Computed values

LDA predicts that GaSb3Se2Te4 (Cm) (remark: doubtful: the cells may differ in a second way, such as a distortion that only some of them made, so their differences needn't come from the stated change) has a formation energy per atom of -0.16 eV/atom.
r²SCAN predicts that LaSe (Fm-3m) (on the lattice of LaS) has a N(E) within ~0.2 eV of E_F of 0.513 states/eV per atom and an average Fermi velocity of 7.858 10⁵ m/s.
As measured, F3FeNa (Cmcm) has a = 3.138, b = 10.209, c = 7.459 Å (on the paper's own axes). GGA-PBE gives F3FeNa (#63) a lattice parameter a of 3.128 Å, a lattice parameter b of 10.45 Å, a cell length c of 7.472 Å, a mass per unit volume of 3.694 g/cc and a nearest-neighbor distance averaged over all atoms of 2.139 Å.
GGA-PBE gives Al2AsSb (#160) (remark: without LO-TO splitting) a maximum zone-center phonon frequency (no LO-TO splitting) of 347 1/cm.